Computed values

Within PBEsol, ZrFeRhGa (#216) (remark: without LO-TO splitting) is found to have a highest phonon wavenumber at q = 0 (without LO–TO splitting) of 229 1/cm.
MnFe5Ni6 (C2/m) was studied in PBEsol, where its min. optical phonon freq. at Γ (imag. as negative) equals 129.9 1/cm.
LaScO3 (#187) was studied in r2SCAN, where its calculated minimum direct band gap equals 2.399 eV. In the lab, LaScO3 (Pnma) shows a band gap of 6.0 eV (onset of optical conductivity).
Within HSE06, a (110)-oriented AuCu2Zn surface (#47) (17.4 Å thick layer) is found to have a calculated bandgap energy of 0.0 eV.